First-principles data

MACE-MPA-0 (machine-learned potential) gives CaSnO2S [P4mm] an atomic volume of 17.4 Å³ per atom.
r2SCAN gives P2V3Zr [I4mm, tetragonal] an atomic volume of 14.2 Å³ per atom.
HSE06 predicts that GeHgLi2S2Te2 [C2, monoclinic] has an atomic volume of 25.6 Å³ per atom.
r2SCAN predicts that CaPt3SrZn [R3m, rhombohedral] (P = 5 GPa) has an atomic volume of 18.4 Å³ per atom.
r2SCAN gives 8H-silicon carbide (under uniaxial strain of +3% in the [0001] direction) an atomic volume of 10.6 Å³ per atom. Measurements on unstrained SiC (8-layer polytype, P63mc) find a volume of 10.34 Å³/atom (diffraction).
OFR2 predicts that TiRuIr6 [P4/mmm] has an atomic volume of 14.1 Å³ per atom.
r²SCAN+SOC predicts that AgNa2RbSSe [Imm2, orthorhombic] has an atomic volume of 26.2 Å³ per atom.
PBEsol gives InNSr [P4/nmm, tetragonal] an atomic volume of 20.3 Å³ per atom.
optB88-vdW gives W2PtPd3 [Pmm2] an atomic volume of 15.3 Å³ per atom.
HSE06 gives CdHgMg2Se4 [I-4, tetragonal] an atomic volume of 27.7 Å³ per atom.
SevenNet-l3i5 (machine-learned potential) gives AlAsB3Sb3 [Pm, monoclinic] an atomic volume of 19.4 Å³ per atom.
PET-MAD-S 1.6+D3(BJ) (machine-learned potential) predicts that CdHgZn2Se4 [Cm] (+1% uniaxial strain along [100]) has an atomic volume of 25.5 Å³ per atom.
HISS+SOC gives Ta3Nb4 [I4/mmm] an atomic volume of 18.0 Å³ per atom.
LDA gives As3Cd2Cs4Mg2P [Fmm2, orthorhombic] an atomic volume of 28.1 Å³ per atom.
LDA gives As2GeSb2SiZn2 [C2, monoclinic] an atomic volume of 24.0 Å³ per atom.
LDA predicts that Ge3Ga3Sb3Se2S [P31m] (remark: doubtful: it relaxed to a cell whose proportions differ from the given one's by over 8%) has an atomic volume of 25.2 Å³ per atom.
PET-MAD-S 1.6+D3(BJ) (machine-learned potential) gives Zn3SSe2 [I-4m2] (+1.6% biaxial strain in the (001) plane) an atomic volume of 21.6 Å³ per atom.
r2SCAN gives Ru2Ta [P6_3/mmc, hexagonal] an atomic volume of 15.0 Å³ per atom.
PBEsol predicts that La2PtGa3 [Imm2] has an atomic volume of 22.8 Å³ per atom.
r2SCAN gives BaEu4La [P4/mmm, tetragonal] an atomic volume of 45.7 Å³ per atom.
SevenNet-l3i5 (machine-learned potential) predicts that Hf2CS [R-3m] has an atomic volume of 15.0 Å³ per atom.
r2SCAN gives Br4CoLi [I-4, tetragonal] an atomic volume of 31.1 Å³ per atom.
r²SCAN+SOC predicts that PdPt5Cu2 [I4/mmm] has an atomic volume of 14.3 Å³ per atom.
r²SCANh predicts that Ba2TlTaO6 [Fm-3m] (-1.6% uniaxial strain along [001]) has an atomic volume of 14.8 Å³ per atom.